We ran HISS on v_Cl[0] in a sheet of CaO4Cl2 (28 atoms per supercell) (remark: doubtful) and found that its calculated widest gap near the Fermi level is 4.007 eV.

We ran DSH on MgHgZn2Te4 in I-4 and found that its calculated widest gap near the Fermi level is 2.062 eV and its calculated gap between filled and empty levels is 2.062 eV.

We ran LAK on Cs_Rb in Rb2PtH6 in Fm-3m, No. 225 (1/16 substitution) and found that its calculated widest gap near the Fermi level is 4.187 eV and its calculated gap between filled and empty levels is 4.187 eV.

When zinc tungstate in P2/c, No. 13 is calculated with GAM, the calculated widest gap near the Fermi level is 3.022 eV and the calculated gap between filled and empty levels is 3.022 eV.

When Sb substituting for P in Rb2K2HgP2 in R-3m (1 in 8) is calculated with hybrid DFT (HSE06), the calculated widest gap near the Fermi level is 1.459 eV and the calculated gap between filled and empty levels is 1.459 eV.

When Br substituting for O (3-fold site) in SnSiO4 in Cmmm (1 in 16) is calculated with DFT (LDA), the calculated widest gap near the Fermi level is 0.517 eV and the calculated gap between filled and empty levels is 0.000 eV.

We ran DFT (r2SCAN) on pyrochlore lutetium pyrogermanate in Fd-3m, No. 227 and found that its calculated widest gap near the Fermi level is 4.105 eV and its calculated gap between filled and empty levels is 4.105 eV.

When Ba2BiTaO6 in R-3, No. 148 is calculated with hybrid DFT (HSE06), the calculated widest gap near the Fermi level is 3.562 eV and the calculated gap between filled and empty levels is 3.562 eV. In the lab, Ba2BiTaO6 (R-3) shows a band gap of 3.2 eV (film, 40 nm, optical absorption).

When a sheet of Ge4SSe3 is calculated with DFT (PBEsol), the calculated widest gap near the Fermi level is 0.973 eV and the calculated gap between filled and empty levels is 0.973 eV.

When Zn2STe in Cm, No. 8 is calculated with DFT (LDA), the calculated widest gap near the Fermi level is 0.221 eV and the calculated gap between filled and empty levels is 0.221 eV. In experiments on ZnS0.5Te0.5 (alloy), the band gap is 2.36 eV.

We ran WC on ScGa4AlN6 in P3m1, No. 156 and found that its calculated widest gap near the Fermi level is 2.400 eV and its calculated gap between filled and empty levels is 2.400 eV.

When Ca_Ba (7-fold site) in orthorhombic barium orthosilicate in Pnma, No. 62 (1/8 substitution) is calculated with DD-r2SCANH, the calculated widest gap near the Fermi level is 7.973 eV and the calculated gap between filled and empty levels is 7.973 eV.

We ran hybrid DFT (HSE06) on Ir_Sr in scheelite-type strontium molybdate in I4_1/a, No. 88 (1/4 substitution) and found that its calculated widest gap near the Fermi level is 2.219 eV, its calculated gap between filled and empty levels is 2.219 eV, its net spin moment of the cell is 1 μB and its largest spin moment on one atom is 0.614 μB.

We ran DD-r2SCANH on Sn_In (site 2 of 3) in In3GaSe4 in R3m, No. 160 (1/12 substitution) (remark: doubtful) and found that its calculated widest gap near the Fermi level is 0.445 eV, its net spin moment of the cell is 0.250 μB and its largest spin moment on one atom is 0.042 μB.

We ran DFT (LDA) on GaAl7N8 in Fmm2, No. 42 and found that its calculated widest gap near the Fermi level is 3.007 eV and its calculated gap between filled and empty levels is 3.007 eV.

We ran SCAN on B_Al (site 1 of 3) in GaAl5As6 in C222, No. 21 (1/10 substitution) and found that its calculated widest gap near the Fermi level is 1.385 eV and its calculated gap between filled and empty levels is 1.385 eV.

We ran GW (G₀W₀@r2SCAN) on Cl_N (site 2 of 2) in β-NaFeO2-type magnesium silicon nitride (1/16 substitution) and found that its calculated widest gap near the Fermi level is 2.629 eV and its calculated gap between filled and empty levels is 2.554 eV. Experiment gives undoped MgSiN2 (wurtzite-type superstructure, orthorhombic, Pna21) a band gap of 5.6 eV (powder, X-ray absorption and emission spectroscopy).

We ran GW (G₀W₀@r2SCAN) on a neutral Hg-on-Na antisite in Na2HgBr4 in Cmmm (28-atom cell) and found that its calculated widest gap near the Fermi level is 1.508 eV and its calculated gap between filled and empty levels is 1.415 eV.

We ran hybrid DFT (HSE06) on Ag_Ca in calcium pyrotantalate in Fd-3m, No. 227 (1/8 substitution) and found that its calculated widest gap near the Fermi level is 1.996 eV, its calculated gap between filled and empty levels is 1.754 eV, its net spin moment of the cell is 1 μB and its largest spin moment on one atom is 0.497 μB.

We ran DFT (r2SCAN) on v_Ga[0] (next to 1 In, 2 Se and 1 Te) in a sheet of In2GaTeSe2 (36 atoms per supercell) (remark: doubtful: the moment doesn't fit the electron count, so bands are partly filled on this k-mesh) and found that its calculated widest gap near the Fermi level is 1.683 eV and its calculated gap between filled and empty levels is 0.000 eV.

When Zn_i[0] in Cd2Zn3S2Se3 in Imm2, No. 44 (30 atoms per supercell) is calculated with DFT (r2SCAN), the calculated widest gap near the Fermi level is 0.451 eV and the calculated gap between filled and empty levels is 0.000 eV.

We ran hybrid DFT (HSE06) on Al_In in Ba2InSbSe5 in P2_1, No. 4 (with 25% aluminum) and found that its calculated widest gap near the Fermi level is 1.433 eV and its calculated gap between filled and empty levels is 1.433 eV. When undoped Ba2InSbSe5 (orthorhombic) is measured, the band gap is 1.92 eV.

We ran M08-HX on Ta_Ga (site 2 of 2) in gamma-gallium selenide in R3m, No. 160 (1/14 substitution) and found that its calculated widest gap near the Fermi level is 3.445 eV, its calculated gap between filled and empty levels is 3.445 eV, its net spin moment of the cell is 2 μB and its largest spin moment on one atom is 1.266 μB. In the lab, undoped GaSe (R3m) shows a band gap of 2.01 eV (295 K, photoluminescence peak).

We ran hybrid DFT (HSE06) on Sb_Mg in Mg2PN3 in Cmc2_1, No. 36 (1/16 substitution) and found that its calculated widest gap near the Fermi level is 1.455 eV, its calculated gap between filled and empty levels is 1.455 eV, its net spin moment of the cell is 1 μB and its largest spin moment on one atom is 0.175 μB. When undoped Mg2PN3 (Cmc21) is measured, the band gap is 5.0 eV (powder, diffuse reflectance).